| crystal | symmetry | system | observed | functional | remark | result |
|---|---|---|---|---|---|---|
| TaHf3N4 | R-3m | at 1.5 GPa | - | r²SCAN+D3(BJ) | - | density of states within about 0.2 eV of the Fermi level 0.330 states/eV per atom |
| MnNiAl | P63/mmc | +1% uniaxial strain along [1-100] | - | PBE | - | lattice constant a 4.162 Å; lattice constant c 5.126 Å; density 6.115 g/cm³; mean distance to the nearest neighbour 2.448 Å; shortest distance from Ni to its first shell of neighbours 2.391 Å; longest distance from Ni to its first shell of neighbours 2.740 Å |
| TiMoN | I41md | - | - | SevenNet-l3i5 (machine-learned potential) | - | volume 12.2 Å³ per atom |
| defect chalcopyrite CdGa2Se4 | I-4 | - | band gap 2.43 eV (single crystal, photoelectric measurements) | WC | - | computed band gap 1.31 eV |
| hexagonal GaP | - | +1.6% biaxial strain in the (10-10) plane, other dimensions held | GaP (P63mc): band gap 2.19 eV (nanostructure, film, 10 K, photoluminescence excitation) | PBE | - | computed band gap 1.23 eV |
| Ti3Co3Ge2Si | P-62m | -1% biaxial strain in the (0001) plane | - | PBE | - | magnetic moment 0.04 μB per atom |
| InGa3AlP5 | R3m | +0.75% biaxial strain in the (0001) plane | - | HSE03 | - | computed band gap 1.82 eV |
| ordered W0.25Mo0.75Te2 | Pmm2 | - | - | rev-vdW-DF2 | doubtful | electron effective mass 0.48 electron masses |
| AuSbS2 | P4mm | +1.2% uniaxial strain along [110] | - | LDA | - | density of states within about 0.2 eV of the Fermi level 0.231 states/eV per atom; mean Fermi velocity 10.48 10⁵ m/s |
| HfGeO4 | P-4m2 | on the lattice of HfZrO4 | - | B3LYP | - | computed band gap 1.68 eV |
| MoW3S2Se6 | - | sheet, -3% biaxial strain in its plane | - | Stillinger-Weber (force field) | - | energy relative to the unstrained cell 26.91 meV/atom; mean in-plane stress, positive in tension -5.006 N/m |
| Sc2In2AlGaN6 | Pm | - | - | PBE | - | lattice constant a 5.537 Å; lattice constant b 3.178 Å; lattice constant c 7.675 Å; density 6.151 g/cm³; mean distance to the nearest neighbour 2.179 Å; β of the conventional cell 90.19 ° |
| AuIn4 | C2/m | +1% biaxial strain in the (100) plane | - | MS2 | - | density of states within about 0.2 eV of the Fermi level 0.395 states/eV per atom |
| ordered W0.5Mo0.5Te2 | P-6m2 | +1.6% uniaxial strain along [1-100] | - | rev-vdW-DF2 | - | lowest optical phonon at the zone centre (negative if imaginary) 23.81 cm⁻¹ |
| TiPb2O6 | C222 | - | - | r2SCAN | - | formation energy -1.40 eV per atom |
| ordered Mg0.2Zn0.8O | R3m | +1% biaxial strain in the (0001) plane, other dimensions held | Mg0.2Zn0.8O (alloy, wurtzite, P63mc): optical gap 3.75 eV (film, 300 K, nominal composition, Mg fraction 0.1725 by EDX, Tauc plot of absorption) | PBEsol0 | - | computed band gap 3.27 eV |